First-principles data

Cu2ScTe4Y in P2/m by HSE06 hybrid DFT → computed minimum direct band gap 1.16 eV, computed fundamental gap including spin–orbit effects 0.51 eV
CuGeHf in Pnma by r2SCAN meta-GGA → modulus of rigidity 77 GPa, Young modulus 199 GPa
Cu9DyMg2 in P63/mmc by r2SCAN meta-GGA → volumetric mass density 7.64 g/cm^3, formation energy ΔEcp relative to the most competing phases -11 meV atom⁻¹, electronic density of states at the Fermi level N(EF) 0.37 per eV per atom
GaPY2 in Cmcm, neutral missing gallium atom (VGa) by r2SCAN meta-GGA → total magnetic moment change ΔM upon vacancy formation 0.00 μB
CdHgSeTe in R3m, cadmium interstitial (Cd_i) by a hydrogen-like model (on r2SCAN+rVV10's band mass) (remark: a hydrogen-like estimate) → HSE06 donor charge transition level below the conduction band minimum 0.00 eV, deepest defect level from the nearest band edge (HSE06) 0.02 eV
Zr2GeTe in P63/mmc by r2SCAN+rVV10 (remark: with most of the surface rearranged) → weighted surface energy of the Wulff shape 1.06 J/m2, largest {hkl} Wulff area fraction 52 %, equilibrium morphology flatness 1, elongation of the Wulff shape 1.07, equilibrium morphology sphericity 0.94, energy of formation of a 5 nm nanocrystal -0.594 eV/atom
AgAuSe in C2/m, (20-1) surface by r2SCAN meta-GGA → surface energy per unit area 0.36 J/m2
FeY in R-3m by r2SCAN+rVV10 → computed energy band gap 0.00 eV
Cu2Te3Zr in C2/m by r2SCAN meta-GGA → magnetization M 0.00 μB per atom
K4O5U in P-1, neutral missing oxygen atom (VO), in the oxygen-rich limit by r2SCAN meta-GGA → ΔEf 4.79 eV
As32Be15GaSi16 in I-4 by r2SCANh → mean atomic volume 19.0 A^3/atom
O24Pb8SiTi7 in Pm-3m by HSE06 hybrid DFT → magnetization M 0.00 μB per atom
PdPrSn in Pnma by r2SCAN meta-GGA → bulk modulus 88 GPa
Sc6S5 in C2/m by r2SCAN+rVV10 → mean atomic volume 18.5 A^3/atom
Ba3Lu2O6 in Cmce by r2SCAN meta-GGA → ΔHf -3.27 eV/atom
BaCuTe2 in P21/c by r2SCAN meta-GGA → volumetric mass density 6.22 g/cm^3, formation energy ΔEcp relative to the most competing phases 94 meV atom⁻¹, cohesive energy per atom 3.63 eV/atom, electronic density of states at the Fermi level N(EF) 0.09 per eV per atom
anatase titanium dioxide in I41/amd by the study of doping limits (r2SCAN, against HSE06's band edges) → n-type doping limit below the CBM -0.94 eV, p-type Fermi level limit above Ev 1.74 eV
AgLa5Te4 in Immm by r2SCAN meta-GGA → mean atomic volume 33.8 A^3/atom
CdCu2GeSe2Te2 in Fmm2, (010) surface by r2SCAN+rVV10 → surface energy per unit area 0.53 J/m2
BaMgO2 in P3121 by HSE06 hybrid DFT → computed energy band gap 4.71 eV
chromium dioxide (CrO2) in Pnma, (610) surface by r2SCAN+U+rVV10 → surface energy per unit area 1.14 J/m2
potassium carbonate (K2CO3) in P21/c by HSE06 hybrid DFT → computed minimum direct band gap 5.98 eV
InOSc3 in Pm-3m by r2SCAN+rVV10 → weighted surface energy of the Wulff shape 1.472 J/m2, largest {hkl} Wulff area fraction 39 %, equilibrium morphology flatness 1, elongation of the Wulff shape 1, equilibrium morphology sphericity 0.95, energy of formation of a 5 nm nanocrystal -1.449 eV/atom
CuInTe2 in I-42d by HSEsol → computed minimum direct band gap 1.05 eV, volumetric mass density 6.11 g/cm^3, formation energy ΔEcp relative to the most competing phases -64 meV atom⁻¹ [lab value: band gap = 0.95 eV, density = 6.1 g/cm³ (chalcopyrite)]